Calculated properties

optPBE-vdW run on Ti3Sn2N5 (C2/m), -3% biaxial strain in the (010) plane finished: density of electronic states g(E) within roughly 0.2 eV on either side of the Fermi level = 0.436 states/eV per atom
HSE06 hybrid DFT run on rhombohedral HfZr7C4As (R3m, #160) finished: volume per atom = 17.5 Å³/atom
PET-MAD-S 1.6 (machine-learned potential) run on B4NP2Sb (Pmm2) finished: E_f = 0.06 eV/atom
B1WC run on rhombohedral ScCuO2, ε_biax = +4.5% in the (0001) plane, all other strains zero finished: calculated energy gap = 3.61 eV [experiment: unstrained ScCuO2 (3-layer polytype, R-3m): optical gap 3.88 eV (powder, UV-vis absorption spectra)]
HSE06 hybrid DFT run on trigonal RbCrS2O8 (P-3, #147) finished: unit cell dimension a = 4.827 Å, c-axis lattice parameter = 8.511 Å, mass density = 3.187 g/cm^3, mean nearest-neighbour distance = 1.631 Å [experiment: a = 4.785, c = 8.368 Å (298 K, neutron powder diffraction)]
AM05 run on Co3Ge2S2 (R-3m), +6.75% shear strain between [0001] and [1-100] finished: net spin moment = 0.00 μB/atom
r2SCAN+rVV10 run on rhombohedral GeSb6S10 (R-3m, #166), +3% (0001) biaxial strain finished: unit cell dimension a = 3.993 Å, c-axis lattice parameter = 90.28 Å, mass density = 4.490 g/cm^3, mean nearest-neighbour distance = 2.721 Å, d_min(Ge–first shell) = 2.742 Å, distance from Ge to its farthest first-shell neighbor = 2.742 Å
r2SCAN meta-GGA run on orthorhombic Cu2GeTe3 (Imm2, #44) finished: unit cell dimension a = 4.288 Å, lattice parameter b = 12.65 Å, c-axis lattice parameter = 5.932 Å, mass density = 6.014 g/cm^3, mean nearest-neighbour distance = 2.566 Å, d_min(Ge–first shell) = 2.615 Å [experiment: a = 4.212 Å (X-ray powder diffraction, on the paper's own axes); Cu2GeTe3 (tetragonal): density 6.13 g/cm³ (X-ray density, X-ray diffraction)]
SevenNet-l3i5 (machine-learned potential) run on CuSnBi (R-3m), at 3 GPa finished: volume per atom = 23.8 Å³/atom
vdW-DF-cx run on Ca8Rh (Fm-3m) (remark: doubtful) finished: density of electronic states g(E) within roughly 0.2 eV on either side of the Fermi level = 0.792 states/eV per atom
MACE-MPA-0+D3(BJ) (machine-learned potential) run on monoclinic AgAlSeSO8 (C2/m, #12), C2/m-type order, 0% pairs of dissimilar atoms (remark: doubtful: it relaxed to a cell whose proportions differ from the given one's by over 8%) finished: E_f = -1.50 eV/atom
optPBE-vdW run on rock salt MgO finished: volume per atom = 9.6 Å³/atom [experiment: volume 9.35 Å³/atom (300 K, diffraction)]